Crystal, Symmetry, System, Theory, Remark, Result, experiment
tetragonal Co7 Pd6 Pt1, "P4/mmm, tetragonal", P = 12 GPa, vdW-DF2, -, N(E) within ~0.4 eV of EF 1.125 states/eV per atom; spin polarisation near the Fermi level -72.76 %; largest local spin magnetic moment μ_spin 1.784 μB, -
InS, -, "sheet, +1.6% uniaxial strain in its plane, at right angles to a shortest lattice vector", PBE, -, mean nearest-neighbour distance 2.549 Å; height difference Δz between the highest and lowest atoms 5.155 Å; minimum distance from S to its nearest neighbors 2.549 Å; d_max from S to its first coordination shell 2.559 Å; in-plane strain perpendicular to the loading direction -0.429 %, -
ReWSe2Te2, P-6m2, -, LDA, -, N(E) within ~0.2 eV of EF 0.431 states/eV per atom, -
tetragonal ordered InP₀.₈As₀.₂, "I4̄m2, tetragonal", (001) plane strained biaxially by +1.5%, PBE+D4, -, V/N 26.7 Å^3/atom, -
Tl4SnS4, P-43m, -, r²SCAN, doubtful: it includes the strain energy of another functional's geometry, enthalpy of formation -0.41 eV atom⁻¹, -
monoclinic ordered Ge₀.₅Si₀.₅O₂, "C2, monoclinic", (001) plane strained biaxially by +0.8%, PBEsol, -, electron band mass 0.58 m0, -
tetragonal ordered Zr₀.₅Ti₀.₅CoP, "P4̄m2, tetragonal", -, r²SCAN+rVV10, doubtful, electron band mass 1.79 m0, -
InGaS2Te, Imm2, -, PET-MAD-S 1.6 (machine-learned potential), -, compression modulus 24 GPa, -
tetragonal Fe1 Mn2 Pd9, "P4/mmm, tetragonal", -, r²SCAN+rVV10, doubtful: it includes the strain energy of another functional's geometry, enthalpy of formation -0.30 eV atom⁻¹, -
trigonal ordered WS₁.₂₅Se₀.₇₅, "P3m1, trigonal", (0001) plane strained biaxially by -1%, HSE06@PBE, -, calculated Eg^dir 1.915 eV, -
trigonal Al3 Ga2 N6 Y1, "P3m1, trigonal", (112̄0) plane strained biaxially by +3%, PW91, -, V/N 12.8 Å^3/atom, -
orthorhombic Ge4 Pb1 Si3, "Amm2, orthorhombic", -, PBE, -, enthalpy of formation 0.16 eV atom⁻¹, -
hexagonal CdSe, -, +1% axial strain in the [0001] direction, bond-order (force field), -, V/N 27.7 Å^3/atom, unstrained CdSe (P63mc): volume = 28.05 Å³/atom (diffraction)
NbRuSb half-Heusler, -, -, r²SCAN+SOC, -, arithmetic mean of the Voigt and Reuss shear moduli 73.00 GPa; polycrystalline Young's modulus (Hill) 193.1 GPa; C11 281.0 GPa; C12 131.4 GPa; C44 71.83 GPa; Poisson's ratio (Hill) 0.323, -
orthorhombic Cu1 In1 Ni1 Sn1, "Pmm2, orthorhombic", at the lattice parameters of AgCuNiSn, PBE, -, N(E) within ~0.2 eV of EF 0.294 states/eV per atom, -
hexagonal CdTe, -, "(0001) in-plane biaxial strain of -3%, no out-of-plane cell relaxation", HSE06@PBE, -, calculated Eg^dir 1.415 eV, "CdTe (wurtzite, P63mc): band gap = 1.53 eV (nanostructure, micro-photoluminescence)"
tetragonal Pd1 Pt3 Si4, "I4mm, tetragonal", -, MACE-MPA-0 (machine-learned potential), -, arithmetic mean of the Voigt and Reuss shear moduli 68.84 GPa; polycrystalline Young's modulus (Hill) 183.5 GPa; C11 265.0 GPa; C12 112.8 GPa; C13 132.2 GPa; C33 400.9 GPa, -
orthorhombic Co2 Pd1 Pt1, "Cmmm, orthorhombic", +2% axial strain in the [001] direction, PBEsol, -, N(E) within ~0.2 eV of EF 1.257 states/eV per atom; ⟨vF⟩ 2.954 10⁵ m/s; spin polarisation near the Fermi level -72.62 %; largest local spin magnetic moment μ_spin 2.044 μB, -
monoclinic Ge1 N4 Si2, "Cc, monoclinic", -2% axial strain in the [001] direction, PBEsol, doubtful, hole eff. mass (directional harmonic avg.) 1.211 m0, -
orthorhombic Au4 Bi1 In7, "Amm2, orthorhombic", -, RPBE, -, lowest optical-branch frequency at the BZ center (negative for an imaginary mode) 26.85 cm-1, -
hexagonal Al1 Bi1 C2 Ti4, "P6̄m2, hexagonal", -, PET-MAD-S 1.6 (machine-learned potential), -, C44 57.74 GPa; Poisson's ratio (Hill) 0.247; longitudinal wave velocity of the polycrystalline aggregate 6.028 km/s; vt (polycrystal) 3.495 km/s; Debye temperature from elastic wave velocities 468.6 K, -
tetragonal WSi₂, "I4/mmm, tetragonal", -, PBE, -, N(E) within ~0.2 eV of EF 0.089 states/eV per atom, -
orthorhombic Br1 N1 Zn2, "Pnma, orthorhombic", (100) plane strained biaxially by +2.4%, PBE, -, a-axis lattice constant 6.164 Å; cell parameter along the b axis 6.319 Å; c-axis lattice parameter 7.960 Å; density 4.812 g/cc; mean nearest-neighbour distance 2.099 Å; minimum distance from N to its nearest neighbors 1.908 Å, -
cubic La2 Mn2 O7, "Fd3̄m, cubic", at the lattice parameters of Y₂Mn₂O₇, PBEsol, -, compression modulus 290 GPa, -